Computed values

Ga$_{4}$SeS$_{3}$ (space group P3m1), point defect Br$_{Se}$, -2.4% (0001) epitaxial strain, dopant fraction 1/4
functional: PBE+D3(BJ)
unit cell dimension a: 3.546 Å
length of lattice vector c: 15.79 Å
average nearest-neighbor distance at the 3-coordinate dopant site: 2.657 Å
ΔV/V (per-atom volumes): -0.243 %

lithium aluminate (LiAlO$_{2}$) (space group P4$_{1}$2$_{1}$2)
functional: PBEsol
volume: 10.6 Å³ per atom
expt.: volume = 10.52 Å³/atom (diffraction)

Ti$_{2}$S$_{3}$O (space group Amm2)
functional: SevenNet-l3i5 (machine-learned potential)
volume: 17.3 Å³ per atom

Zn$_{2}$PBr (space group P3m1), 2D sheet, 4-layer slab
functional: LDA
calculated energy band gap: 0.00 eV